First-principles data

SnSi4Ge4C in Cm, No. 8 was studied in GFN1-xTB (tight binding), where its cell volume per atom equals 20.7 Å³/atom.
Within MACE-MPA-0+D3(BJ) (machine-learned potential), ordered W0.5Mo0.5S0.5Se1.5 in P21/m, No. 11 is found to have a cell volume per atom of 20.0 Å³/atom.
Within r2SCAN, CoFe3Ni8 intermetallic in Fmmm, No. 69 is found to have a cell volume per atom of 10.9 Å³/atom.
AgGaS2 in I4/mcm was studied in r2SCAN, where its cell volume per atom equals 20.1 Å³/atom. When AgGaS2 (I-42d) is measured, the volume is 21.15 Å³/atom (diffraction).
TiMnTe8 (titanium manganese telluride) in P422, No. 89 was studied in rev-vdW-DF2, where its cell volume per atom equals 28.6 Å³/atom.
Within r2SCAN, Cd2ZnSeTe2 in Cmc21, No. 36 is found to have a cell volume per atom of 30.6 Å³/atom.
HfAu5Zn4 in P4/mmm was studied in PBEsol, where its cell volume per atom equals 16.0 Å³/atom.
Within PBEsol, Ti4CuPt3Al8 intermetallic in I4/mmm, No. 139 is found to have a cell volume per atom of 14.9 Å³/atom.